DFT results

Ta₂W₂MoN₅ (P3m1, No. 156), under uniaxial strain of +0.8% in the [0001] direction | DFT-PBEsol | resistivity from phonons at 300 K (in the basal plane) 60.36 μΩ cm | resistivity from phonons at 300 K (along c) 70.66 μΩ cm | electron-phonon coupling constant λ 1.796 | electrons' mean free path at 300 K 2.108 nm
Ta₃W₂ (I4/mmm, No. 139) | DFT-r2SCAN | resistivity from phonons at 300 K (in the basal plane) 9.047 μΩ cm | resistivity from phonons at 300 K (along c) 14.23 μΩ cm | electron-phonon coupling constant λ 0.546 | electrons' mean free path at 300 K 7.494 nm [experimental value: Ta0.6W0.4 (alloy, Im-3m): resistivity = 31 μΩ cm (polycrystal, powder metallurgy, read from smoothed curve)]
HfTaNb₄N₆ (P-6m2, No. 187) | DFT-r2SCAN | resistivity from phonons at 300 K (in the basal plane) 30.16 μΩ cm | resistivity from phonons at 300 K (along c) 52.96 μΩ cm | electron-phonon coupling constant λ 0.248 | electrons' mean free path at 300 K 9.197 nm
Sr4PtAu (P4/mmm) | DFT-r2SCAN | resistivity from phonons at 300 K (in the basal plane) 44.65 μΩ cm | resistivity from phonons at 300 K (along c) 41.13 μΩ cm | electron-phonon coupling constant λ 0.456 | electrons' mean free path at 300 K 7.129 nm
CaZnSi3 (I4mm) | DFT-PBEsol | resistivity from phonons at 300 K (in the basal plane) 12.93 μΩ cm | resistivity from phonons at 300 K (along c) 90.09 μΩ cm | electron-phonon coupling constant λ 0.737 | electrons' mean free path at 300 K 7.024 nm
Au, ε = +1.5% along [111], all other strain components zero | DFT-PBEsol | resistivity from phonons at 300 K (in the basal plane) 2.578 μΩ cm | resistivity from phonons at 300 K (along c) 2.702 μΩ cm | electron-phonon coupling constant λ 0.180 | electrons' mean free path at 300 K 33.57 nm [experimental value: unstrained Au (Fm-3m): resistivity = 2.214 μΩ cm (polycrystal, 293 K, handbook value), resistivity = 2.2 μΩ cm (bulk value), electron–phonon coupling constant = 0.13 (femtosecond pump-probe reflectivity)]
MoIr₃ (P6₃/mmc, No. 194) | DFT-r2SCAN | resistivity from phonons at 300 K (in the basal plane) 15.03 μΩ cm | resistivity from phonons at 300 K (along c) 14.57 μΩ cm | electron-phonon coupling constant λ 0.408 | electrons' mean free path at 300 K 7.299 nm
Ta₂RhNiCu₂Al₂ (P-4m2, No. 115) | DFT-r2SCAN | resistivity from phonons at 300 K (in the basal plane) 46.99 μΩ cm | resistivity from phonons at 300 K (along c) 53.65 μΩ cm | electron-phonon coupling constant λ 0.402 | electrons' mean free path at 300 K 4.668 nm
TiTa₂Ru₅Al₂ (P4/mmm, No. 123) | DFT-r2SCAN | resistivity from phonons at 300 K (in the basal plane) 8.386 μΩ cm | electron-phonon coupling constant λ 0.210 | electrons' mean free path at 300 K 26.09 nm
ZrNbSi₂As₂ (P4mm, No. 99), constrained to the TiNbSi₂As₂ lattice | DFT-PBEsol | resistivity from phonons at 300 K (in the basal plane) 13.78 μΩ cm | resistivity from phonons at 300 K (along c) 51.00 μΩ cm | electron-phonon coupling constant λ 0.268 | electrons' mean free path at 300 K 11.88 nm
Pd, under uniaxial strain of +0.8% in the [111] direction | DFT-PBEsol | resistivity from phonons at 300 K (in the basal plane) 7.922 μΩ cm | resistivity from phonons at 300 K (along c) 8.263 μΩ cm | electron-phonon coupling constant λ 0.330 | electrons' mean free path at 300 K 7.620 nm [experimental value: unstrained Pd (Fm-3m): resistivity = 10.5 μΩ cm (electrical conductivity); unstrained Pd (fcc, Fm-3m): resistivity = 10.5 μΩ cm (273 K, conductivity)]
Ir₃Li (P4/mmm, No. 123), constrained to the Ir₃Zn lattice | DFT-r2SCAN | resistivity from phonons at 300 K (in the basal plane) 10.60 μΩ cm | resistivity from phonons at 300 K (along c) 15.58 μΩ cm | electron-phonon coupling constant λ 0.388 | electrons' mean free path at 300 K 6.695 nm
Nb₄Ru₂Mo₃ (P-3m1, No. 164) | DFT-r2SCAN | resistivity from phonons at 300 K (in the basal plane) 31.26 μΩ cm | resistivity from phonons at 300 K (along c) 22.27 μΩ cm | electron-phonon coupling constant λ 0.609 | electrons' mean free path at 300 K 5.249 nm
MoW₃ (P4/mmm, No. 123) | DFT-PBEsol | resistivity from phonons at 300 K (in the basal plane) 5.812 μΩ cm | resistivity from phonons at 300 K (along c) 6.035 μΩ cm | electron-phonon coupling constant λ 0.310 | electrons' mean free path at 300 K 15.22 nm
ScSe (P6₃/mmc, No. 194) | DFT-PBEsol | resistivity from phonons at 300 K (in the basal plane) 43.63 μΩ cm | resistivity from phonons at 300 K (along c) 89.59 μΩ cm | electron-phonon coupling constant λ 0.248 | electrons' mean free path at 300 K 6.414 nm
SrPdCuZn (R3m) | DFT-r2SCAN | resistivity from phonons at 300 K (in the basal plane) 8.987 μΩ cm | resistivity from phonons at 300 K (along c) 45.74 μΩ cm | electron-phonon coupling constant λ 0.342 | electrons' mean free path at 300 K 11.69 nm
ScHfN₂ (P4/mmm, No. 123) | DFT-PBEsol | resistivity from phonons at 300 K (in the basal plane) 9.180 μΩ cm | resistivity from phonons at 300 K (along c) 8.865 μΩ cm | electron-phonon coupling constant λ 0.381 | electrons' mean free path at 300 K 11.96 nm
SrAuPtSi₂ (I-4m2, No. 119) | DFT-r2SCAN | resistivity from phonons at 300 K (in the basal plane) 44.50 μΩ cm | resistivity from phonons at 300 K (along c) 30.07 μΩ cm | electron-phonon coupling constant λ 0.960 | electrons' mean free path at 300 K 3.937 nm
TaZnAl2 (P4/mmm) | DFT-r2SCAN | resistivity from phonons at 300 K (in the basal plane) 13.07 μΩ cm | resistivity from phonons at 300 K (along c) 12.12 μΩ cm | electron-phonon coupling constant λ 0.408 | electrons' mean free path at 300 K 9.231 nm
BaAuSi (P6₃/mmc, No. 194) | DFT-r2SCAN | resistivity from phonons at 300 K (in the basal plane) 24.32 μΩ cm | resistivity from phonons at 300 K (along c) 226.0 μΩ cm | electron-phonon coupling constant λ 0.532 | electrons' mean free path at 300 K 4.424 nm
BaIrRhP₂ (I-4m2, No. 119) | DFT-r2SCAN | resistivity from phonons at 300 K (in the basal plane) 33.10 μΩ cm | resistivity from phonons at 300 K (along c) 41.26 μΩ cm | electron-phonon coupling constant λ 0.542 | electrons' mean free path at 300 K 4.669 nm
Mo₂AuC (R3m, No. 160) | DFT-r2SCAN | resistivity from phonons at 300 K (in the basal plane) 48.28 μΩ cm | resistivity from phonons at 300 K (along c) 74.92 μΩ cm | electron-phonon coupling constant λ 0.868 | electrons' mean free path at 300 K 2.074 nm
RhPdNi₂Ge₂ (P4mm, No. 99) | DFT-r2SCAN | resistivity from phonons at 300 K (in the basal plane) 20.90 μΩ cm | resistivity from phonons at 300 K (along c) 20.55 μΩ cm | electron-phonon coupling constant λ 0.222 | electrons' mean free path at 300 K 8.314 nm
Ti₃C₂N (P-3m1, No. 164) | DFT-r2SCAN | resistivity from phonons at 300 K (in the basal plane) 11.03 μΩ cm | resistivity from phonons at 300 K (along c) 16.74 μΩ cm | electron-phonon coupling constant λ 0.322 | electrons' mean free path at 300 K 11.18 nm
Ba₂NiGe (R3m, No. 160), constrained to the Ba₂PdGe lattice | DFT-r2SCAN (remark: doubtful) | resistivity from phonons at 300 K (in the basal plane) 71.20 μΩ cm | resistivity from phonons at 300 K (along c) 413.1 μΩ cm | electron-phonon coupling constant λ 0.283 | electrons' mean free path at 300 K 5.316 nm
Ba₂CaAu (P4/mmm, No. 123), constrained to the Ba₂SrAu lattice | DFT-r2SCAN | resistivity from phonons at 300 K (in the basal plane) 35.91 μΩ cm | resistivity from phonons at 300 K (along c) 42.10 μΩ cm | electron-phonon coupling constant λ 0.343 | electrons' mean free path at 300 K 7.025 nm
Zr₂MoIn (P4/mmm, No. 123) | DFT-r2SCAN | resistivity from phonons at 300 K (in the basal plane) 31.06 μΩ cm | resistivity from phonons at 300 K (along c) 53.07 μΩ cm | electron-phonon coupling constant λ 0.544 | electrons' mean free path at 300 K 5.446 nm
LaScZn₄ (P6/mmm, No. 191) | DFT-r2SCAN | resistivity from phonons at 300 K (in the basal plane) 44.57 μΩ cm | resistivity from phonons at 300 K (along c) 66.63 μΩ cm | electron-phonon coupling constant λ 0.532 | electrons' mean free path at 300 K 4.141 nm
PtRh (P4/mmm, No. 123) | DFT-PBEsol | resistivity from phonons at 300 K (in the basal plane) 6.313 μΩ cm | resistivity from phonons at 300 K (along c) 5.771 μΩ cm | electron-phonon coupling constant λ 0.442 | electrons' mean free path at 300 K 6.092 nm
Mo, under uniaxial strain of +1.5% in the [001] direction | DFT-PBEsol | resistivity from phonons at 300 K (in the basal plane) 5.470 μΩ cm | resistivity from phonons at 300 K (along c) 5.526 μΩ cm | electron-phonon coupling constant λ 0.435 | electrons' mean free path at 300 K 12.40 nm [experimental value: unstrained Mo (Im-3m): resistivity = 5.6 μΩ cm (293 K, wire), electron–phonon coupling constant = 0.41 (by McMillan's formula, inverted McMillan formula from Tc and the Debye temperature); unstrained Mo (bcc, Im-3m): resistivity = 5.2 μΩ cm (273 K)]
Ta₅As₂P₃ (P-6m2, No. 187) | DFT-r2SCAN (remark: doubtful) | resistivity from phonons at 300 K (in the basal plane) 32.67 μΩ cm | resistivity from phonons at 300 K (along c) 14.87 μΩ cm | electron-phonon coupling constant λ 0.078 | electrons' mean free path at 300 K 24.51 nm
La₂PdCuGe₂ (P-6m2, No. 187) | DFT-r2SCAN | resistivity from phonons at 300 K (in the basal plane) 32.88 μΩ cm | resistivity from phonons at 300 K (along c) 594.0 μΩ cm | electron-phonon coupling constant λ 0.348 | electrons' mean free path at 300 K 6.276 nm